We ran DFT (r2SCAN) on Y3MgAu4 (space group R-3m, rhombohedral) and found that its colour CIELAB (L*) is 76, its colour CIELAB (a*) is 7, its colour CIELAB (b*) is 13 and its colour CIELAB (C*) is 15. We ran DFT (r2SCAN) on CeIr2Si (space group I41/amd) and found that its field gradient Vzz (Si) is -2.03 ×10²¹ V/m² and its field gradient's asymmetry (Si) is 0.11. When Sc4MgNi (space group F-43m, cubic) is calculated with DFT (r2SCAN), the field gradient Vzz (Mg) is -0.25 ×10²¹ V/m², the field gradient's asymmetry (Mg) is 0.00, the quadrupole coupling size (Mg) is 1.20 MHz, the highest NQR line (Mg) is 0.360 MHz, the field gradient Vzz (Ni) is 8.07 ×10²¹ V/m² and the field gradient's asymmetry (Ni) is 0.00. When CuSeO3 (space group P-1, triclinic) is calculated with DFT (r2SCAN), the electron effective mass is 22.00 electron masses. When Rb2PbO3 (space group Pnma, orthorhombic) is calculated with DFT (r2SCAN), the nearest neighbours (Pb–O) is 2.03 Å and the nearest neighbours (Rb–O) is 2.80 Å. We ran DFT (r2SCAN) on La4RuZn3 (space group I4/mmm, tetragonal) and found that its volume is 25 Å³ per atom. We ran r²SCAN + SOC on Rb6InP3 (space group P1, triclinic) and found that its valence spin splitting is 0.00 meV and its conduction spin splitting is 0.00 meV. We ran DFT (r2SCAN) on HfTiB4 (space group P6/mmm) and found that its colour CIELAB (L*) is 79, its colour CIELAB (a*) is -1, its colour CIELAB (b*) is 4 and its colour CIELAB (C*) is 4. When C8H9NO4S (space group P-1) is calculated with r²SCAN+rVV10, the field gradient Vzz (N) is -8.89 ×10²¹ V/m², the field gradient's asymmetry (N) is 0.48, the quadrupole coupling size (N) is 4.39 MHz, the highest NQR line (N) is 3.83 MHz, the field gradient Vzz (S) is 5.69 ×10²¹ V/m² and the field gradient's asymmetry (S) is 0.27. When high-temperature monoclinic CrI3 is calculated with hybrid DFT (HSE06), the computed least direct gap is 1.84 eV and the computed band gap with spin-orbit coupling is 1.47 eV. In the lab, it shows an optical gap of 1.14 eV (single crystal, 300 K, transmittance and reflectance). When La3Pd2Au (space group R-3c, rhombohedral) is calculated with DFT (r2SCAN), the nearest neighbours (Pd–Au) is 2.91 Å and the nearest neighbours (La–Pd) is 2.99 Å. We ran DFT (r2SCAN) on PtRuO4 (space group I41md) and found that its bulk modulus is 265 GPa. When Zr3Co2IrGa3 (space group P-62m, hexagonal) is calculated with DFT (r2SCAN), the volume is 16 Å³ per atom. We ran DFT (r2SCAN) on LaPt2In (space group R-3m, rhombohedral) and found that its absorption of a small sphere in water (400 to 700 nm) is 19 μm²/μm³ and its absorption of a small sphere in water (700 to 1350 nm) is 6.3 μm²/μm³. We ran DFT (r2SCAN) on La3Ni2In7 (space group Cmmm) and found that its permittivity at 633 nm (ε1) is -1.4 and its permittivity at 633 nm (ε2) is 17. When In4Bi5 (space group C2/m, monoclinic) is calculated with r²SCAN+rVV10, the formation energy is 0.0 eV per atom. We ran r²SCAN+U on (VO)3(AsO4)2·2H2O (space group P-1) and found that its electron mass (at 3° from b) is 1.1 m_e and its electron mass (along a) is 14 m_e. We ran DFT (r2SCAN) on Pd4AuSn (space group C2/m, monoclinic) and found that its mean Bader basin volume (Pd) is 15.8 Å³, its mean Bader basin volume (Au) is 17.9 Å³ and its mean Bader basin volume (Sn) is 15.3 Å³. When Zr2CuSi (space group P21/m) is calculated with DFT (r2SCAN), the field gradient Vzz (Cu) is -1.15 ×10²¹ V/m², the field gradient's asymmetry (Cu) is 0.70, the quadrupole coupling size (Cu) is 6.10 MHz, the highest NQR line (Cu) is 3.29 MHz, the field gradient Vzz (Si) is 0.36 ×10²¹ V/m² and the field gradient's asymmetry (Si) is 0.52. We ran DFT (r2SCAN) on witherite (BaCO3) (space group Pnma, orthorhombic) and found that its shear modulus is 23.4 GPa, its Young's modulus is 61.3 GPa, its Poisson ratio is 0.31, its density is 4.29 g/cm³, its hydrostatic bulk modulus is 49.8 GPa and its universal anisotropy index is 0.67. In the lab, BaCO3 (Pnma) shows a density of 4.3 g/cm³ (synthetic) and a bulk modulus of 50 GPa (witherite, isothermal, pressure derivative assumed 4, DAC compression). When Y12Co6In (space group Im-3, cubic) is calculated with DFT (r2SCAN), the mean Bader charge (Y) is 1.25 e, the mean Bader charge (Co) is -1.85 e and the mean Bader charge (In) is -2.52 e. We ran DFT (r2SCAN) on KY(NH2)4 (space group C2/c, monoclinic) and found that its mean Bader basin volume (K) is 21.0 Å³, its mean Bader basin volume (Y) is 13.4 Å³, its mean Bader basin volume (N) is 19.3 Å³ and its mean Bader basin volume (H) is 5.2 Å³. When Y2ScGa2 (space group C2/m, monoclinic) is calculated with DFT (r2SCAN), the nearest neighbours (Ga–Ga) is 2.60 Å, the nearest neighbours (Sc–Ga) is 2.73 Å and the nearest neighbours (Y–Ga) is 3.05 Å. When RbZnSbBr6 (space group P312, trigonal) is calculated with r²SCAN+rVV10, the hole mass (in the ab plane) is 13 m_e and the hole mass (along c) is 14 m_e. When YMg2Pd2 (space group I4/mmm, tetragonal) is calculated with DFT (r2SCAN), the width of hyperbolic range is 0.00 eV and the mean interband ε2 from 800 to 2500 nm is 40. We ran DFT (r2SCAN) on Sr2AlZrO6 (space group Fm-3m) and found that its site moments (O) is 0.16 μB. We ran r²SCAN+rVV10 on TlLaOSe (space group C2/m) and found that its field gradient Vzz (O) is 0.92 ×10²¹ V/m², its field gradient's asymmetry (O) is 0.21, its quadrupole coupling size (O) is 0.571 MHz, its highest NQR line (O) is 0.170 MHz, its field gradient Vzz (Se) is -2.01 ×10²¹ V/m² and its field gradient's asymmetry (Se) is 0.55. When HgAsP (space group R3m, rhombohedral) is calculated with r²SCAN + SOC, the valence spin splitting is 0.00 meV, the conduction spin splitting is 0.00 meV and the conduction spin splitting coefficient α is 0.08 eV Å. We ran DFT (r2SCAN) on V8AlGe2 (space group C2/m) and found that its volume is 14 Å³ per atom. When C7H5N4Tl (space group C2/c) is calculated with r²SCAN+rVV10, the electrons per atom (filled shells, N 2p) is 3.3, the band centre from the valence band top (filled shells, N 2p) is -3.91 eV, the electrons per atom (filled shells, H 1s) is 0.7 and the band centre from the valence band top (filled shells, H 1s) is -5.50 eV. When CsVSeS2 (space group P-1, triclinic) is calculated with r²SCAN+rVV10, the field gradient Vzz (Cs) is -5.29 ×10²¹ V/m², the field gradient's asymmetry (Cs) is 0.84, the quadrupole coupling size (Cs) is 0.438 MHz, the highest NQR line (Cs) is 0.087 MHz, the field gradient Vzz (V) is -5.13 ×10²¹ V/m² and the field gradient's asymmetry (V) is 0.30. We ran DFT (r2SCAN) on Ca2Pt5Si3 (space group Ibam, orthorhombic) and found that its states at the Fermi level is 0.52 per eV per atom.